Calculated properties

r2SCAN run on ScTa2C3 (Immm) finished: formation energy per atom = -0.82 eV/atom
r2SCAN run on Mg2ZnGa3 (Cmcm, #63) finished: formation energy per atom = -0.07 eV/atom
PBEsol run on MgNi3Si2 (Imm2, #44) finished: formation energy per atom = -0.54 eV/atom
r2SCAN+rVV10 run on Zn4TeS3 (R3m, #160) finished: formation energy per atom = -0.80 eV/atom
r2SCAN run on Ba5Al6O14 (Cmc21, #36) finished: formation energy per atom = -3.19 eV/atom
r2SCAN run on Zr2N2Se (P63/mmc, #194) finished: formation energy per atom = -1.90 eV/atom
r2SCAN run on Y4SeS5 (C2/m, #12) finished: formation energy per atom = -2.29 eV/atom
r2SCAN run on V3C (Cmcm, #63) finished: formation energy per atom = -0.40 eV/atom
r2SCAN run on Ti8C3N4 (C2/m, #12) finished: formation energy per atom = -1.50 eV/atom
r2SCAN+U run on HoCrO4Br (P-1, #2) finished: formation energy per atom = -2.38 eV/atom
HSE06 run on SiS (Cmcm, #63) finished: formation energy per atom = -0.48 eV/atom
r2SCAN run on γ′-Ni3Al (Pm-3m, #221), spin polarization neglected finished: formation energy per atom = -0.40 eV/atom; vs measured: Ni3Al (L1_2, Pm-3m): formation enthalpy -36.6 kcal/mol
HSE06 run on Cu2InAlSe2S2 (P1, #1) finished: formation energy per atom = -0.75 eV/atom
r2SCAN+rVV10 run on Cu2CdO4 (I41/a, #88) finished: formation energy per atom = -0.92 eV/atom
r2SCAN+U run on Na4CuO3 (Cc, #9) finished: formation energy per atom = -1.30 eV/atom
r2SCAN run on Ho3N2 (P-3m1) finished: formation energy per atom = -1.61 eV/atom
PBE0 run on K3ScSi2O7 (P63/mmc, #194) finished: formation energy per atom = -2.79 eV/atom
r2SCAN run on Be2Ge2As3P (C2, #5) finished: formation energy per atom = -0.27 eV/atom
r2SCAN+U run on Ba3Sr5MnTi7O24 (Cm, #8) finished: formation energy per atom = -3.32 eV/atom
r2SCAN run on Zr4CoAg (P4/mmm) finished: formation energy per atom = -0.15 eV/atom
r2SCAN run on ThCd3 (P63/mmc, #194) finished: formation energy per atom = -0.19 eV/atom
r2SCAN run on AgP3S6 (P2/c, #13) finished: formation energy per atom = -0.19 eV/atom
revTPSS run on ZrNb2C3 (P-3m1) finished: formation energy per atom = -0.78 eV/atom
r2SCAN run on KPd6Se2 (R-3m, #166) finished: formation energy per atom = -0.08 eV/atom
r2SCANh run on yttrium gallium garnet (Y3Ga5O12) finished: formation energy per atom = -2.85 eV/atom
r2SCANh run on Ca2Nb2O7 (Cmcm, #63) finished: formation energy per atom = -3.17 eV/atom; vs measured: Ca2Nb2O7 (P21): formation enthalpy -3346 kJ/mol (298.15 K)
r2SCAN run on YTiN2 (R-3m) finished: formation energy per atom = -1.83 eV/atom
B3LYP run on LiTaO3 (R-3c, #167) finished: formation energy per atom = -2.99 eV/atom; vs measured: LiTaO3 (rhombohedral, R3c): formation enthalpy -1416 kJ/mol, or -2.935 eV/atom (powder, 298 K, oxide melt solution calorimetry with thermochemical cycle)
r2SCAN run on ScCuSi (P-62m, #189) finished: formation energy per atom = -0.70 eV/atom
r2SCANh run on Nd2TiO5 (Pnma, #62) finished: formation energy per atom = -3.67 eV/atom
HSE06 run on Cu2ZnSiTe2S2 (Fmm2, #42) finished: formation energy per atom = -0.44 eV/atom
r2SCAN run on Na2Ga7Ge (P-4m2, #115) finished: formation energy per atom = -0.15 eV/atom